DFT results

Task: estimate the LDA result for ScMnO3 (P63/mmc).
Answer: density of states within about 0.2 eV of the Fermi energy 0.139 states/eV per atom, spin polarization near E$_{F}$ -29.98 % and largest local spin magnetic moment μ$_{spin}$ 2.895 μB
Measurements on ScMnO3 (hexagonal YMnO3 type, P63cm) find an ordered moment of 4 μB (for Mn, approximate, neutron diffraction).

Task: estimate the AM05 result for VN (P6$_{3}$/mmc, no. 194).
Answer: density of states within about 0.2 eV of the Fermi energy 0.350 states/eV per atom

Q: What does r2SCAN give for MnP-type WP (Pnma) (-0.5% uniaxial strain along [100])?
A: The density of states within about 0.2 eV of the Fermi energy is 0.374 states/eV per atom.

Task: estimate the PBEsol result for TiIr$_{2}$NiSi$_{4}$ (Pm, no. 6).
Answer: density of states within about 0.2 eV of the Fermi energy 0.560 states/eV per atom

Task: estimate the SCAN result for NiSbTe$_{4}$ (P2/m, no. 10) ((010)-plane biaxial strain: -1.6%).
Answer: density of states within about 0.2 eV of the Fermi energy 0.573 states/eV per atom

Task: estimate the PBEsol result for fcc Ni.
Answer: density of states within about 0.2 eV of the Fermi energy 1.639 states/eV per atom, average v$_{F}$ 2.905 10⁵ m/s, spin polarization near E$_{F}$ -79.15 %, Voigt–Reuss–Hill shear modulus 108.8 GPa, Young's modulus (Voigt–Reuss–Hill average) 282.1 GPa and C$_{11}$ 320.1 GPa
Measurements on it find a shear modulus of 80 GPa, a Young's modulus of 214 GPa (fcc) and a C11 of 248.1 GPa (single crystal, 300 K).

Q: What does PBEsol give for CoTaAg2 (Imm2) (at 3 GPa)?
A: The density of states within about 0.2 eV of the Fermi energy is 0.556 states/eV per atom and the average v$_{F}$ is 2.206 10⁵ m/s.

Q: What does WC give for TiTaO$_{4}$ (Cmmm, no. 65)?
A: The density of states within about 0.2 eV of the Fermi energy is 0.577 states/eV per atom, the spin polarization near E$_{F}$ is 27.06 % and the largest local spin magnetic moment μ$_{spin}$ is 0.265 μB.

Task: estimate the revPBE result for Ta$_{3}$CN$_{2}$ (Amm2, no. 38) ((010)-plane biaxial strain: +1.5%) (remark: doubtful: the average over energy may be far from the value at the Fermi level itself, and can even change the other way).
Answer: density of states within about 0.2 eV of the Fermi energy 0.220 states/eV per atom

Task: estimate the LDA result for ordered Ta$_{0.75}$Nb$_{0.25}$P (Pmmm, no. 47).
Answer: density of states within about 0.2 eV of the Fermi energy 0.660 states/eV per atom

Q: What does PBE give for ordered LiAuSnSb$_{1.5}$As$_{0.5}$ (Fmm2, no. 42)?
A: The density of states within about 0.2 eV of the Fermi energy is 0.195 states/eV per atom.

Q: What does LDA give for CdSnS$_{2}$ (P4mm, no. 99) (remark: doubtful)?
A: The density of states within about 0.2 eV of the Fermi energy is 0.231 states/eV per atom.

Q: What does PBEsol give for PtRhCu$_{2}$ (C2/m, no. 12)?
A: The density of states within about 0.2 eV of the Fermi energy is 0.968 states/eV per atom, the average v$_{F}$ is 3.793 10⁵ m/s, the directionally averaged bare plasma frequency is 6.292 eV and the bulk resistivity × MFP, directional mean is 6.315 10⁻¹⁶ Ω m².

Q: What does RPBE give for Mg2ZnPb2 (P2/c)?
A: The density of states within about 0.2 eV of the Fermi energy is 0.408 states/eV per atom.

Q: What does PBEsol+SOC give for InNaO (P4/mmm, no. 123)?
A: The density of states within about 0.2 eV of the Fermi energy is 0.224 states/eV per atom.

Task: estimate the PBEsol result for Fe$_{2}$IrGa (Fm-3m, no. 225) (lattice parameters set to Fe$_{2}$CoGa values).
Answer: density of states within about 0.2 eV of the Fermi energy 1.064 states/eV per atom, average v$_{F}$ 2.372 10⁵ m/s, spin polarization near E$_{F}$ -33.65 % and largest local spin magnetic moment μ$_{spin}$ 1.737 μB

Task: estimate the PBE result for Ag3Cd (P63/mmc) (-0.75% uniaxial strain along [0001]).
Answer: density of states within about 0.2 eV of the Fermi energy 0.222 states/eV per atom, strain energy E$_{s}$ 0.565 meV per atom and uniaxial normal stress (compression negative) -1.094 GPa

Task: estimate the PBEsol result for CoPd (P-6m2, no. 187).
Answer: density of states within about 0.2 eV of the Fermi energy 1.026 states/eV per atom, average v$_{F}$ 3.328 10⁵ m/s, spin polarization near E$_{F}$ -73.92 % and largest local spin magnetic moment μ$_{spin}$ 1.924 μB
As measured, CoPd (alloy, Fm-3m) has an ordered moment of 2 μB (for Co, neutron diffuse scattering).

Q: What does BLYP give for a free-standing 2D crystal of VOBr (strained -0.75% along both in-plane axes)?
A: The density of states within about 0.2 eV of the Fermi energy is 0.829 states/eV per atom, the spin polarization near E$_{F}$ is 100 % and the largest local spin magnetic moment μ$_{spin}$ is 1.869 μB.

Q: What does rSCAN give for ordered Ba$_{0.5}$Sr$_{0.5}$Ga$_{2}$ (Pmmm, no. 47) (lattice parameters set to BaCaGa$_{4}$ values)?
A: The density of states within about 0.2 eV of the Fermi energy is 0.458 states/eV per atom.

Task: estimate the PBE result for ordered InP$_{0.5}$Sb$_{0.5}$ (R3m, no. 160).
Answer: density of states within about 0.2 eV of the Fermi energy 0.046 states/eV per atom

Task: estimate the PBEsol result for VSiC$_{2}$ (P3m1, no. 156).
Answer: density of states within about 0.2 eV of the Fermi energy 0.238 states/eV per atom

Task: estimate the PBE result for Si2Bi2O (I4/mmm).
Answer: density of states within about 0.2 eV of the Fermi energy 0.360 states/eV per atom

Task: estimate the PBE+D3(BJ) result for hexagonal InVP2Br2 (P-6m2) (-3% axial strain along [1-100] at fixed cross-section).
Answer: density of states within about 0.2 eV of the Fermi energy 0.564 states/eV per atom, strain energy E$_{s}$ 5.486 meV per atom and uniaxial normal stress (compression negative) -2.537 GPa

Task: estimate the RPBE result for MoCu2Al (F-43m) (on the lattice of NiCu2Al).
Answer: density of states within about 0.2 eV of the Fermi energy 0.874 states/eV per atom, average v$_{F}$ 2.637 10⁵ m/s and spin polarization near E$_{F}$ 11.77 %

Q: What does LDA give for RhCo (Cmmm, no. 65)?
A: The density of states within about 0.2 eV of the Fermi energy is 1.998 states/eV per atom, the average v$_{F}$ is 2.766 10⁵ m/s, the spin polarization near E$_{F}$ is -45.99 % and the largest local spin magnetic moment μ$_{spin}$ is 1.622 μB.

Task: estimate the WC result for RhMoAl$_{2}$ (P4/mmm, no. 123).
Answer: density of states within about 0.2 eV of the Fermi energy 0.609 states/eV per atom and average v$_{F}$ 5.396 10⁵ m/s

Q: What does PBEsol give for GeVCSn (P3m1, no. 156)?
A: The density of states within about 0.2 eV of the Fermi energy is 0.632 states/eV per atom, the average v$_{F}$ is 2.834 10⁵ m/s and the largest local spin magnetic moment μ$_{spin}$ is 1.100 μB.

Q: What does LDA give for Bi$_{3}$N$_{5}$ (Imm2, no. 44)?
A: The density of states within about 0.2 eV of the Fermi energy is 0.252 states/eV per atom.

Q: What does r2SCAN give for ordered Hf$_{0.5}$Ti$_{0.5}$Si$_{2}$ (F222, no. 22)?
A: The density of states within about 0.2 eV of the Fermi energy is 0.328 states/eV per atom.

Q: What does LDA give for Ti$_{5}$AlI$_{2}$ (I4/mmm, no. 139) (-3% strain along [001], no Poisson relaxation) (remark: doubtful: the average over energy may be far from the value at the Fermi level itself, and can even change the other way)?
A: The density of states within about 0.2 eV of the Fermi energy is 1.020 states/eV per atom.

Task: estimate the rVV10 result for GeTaCSn (R3m).
Answer: density of states within about 0.2 eV of the Fermi energy 0.425 states/eV per atom and average v$_{F}$ 6.403 10⁵ m/s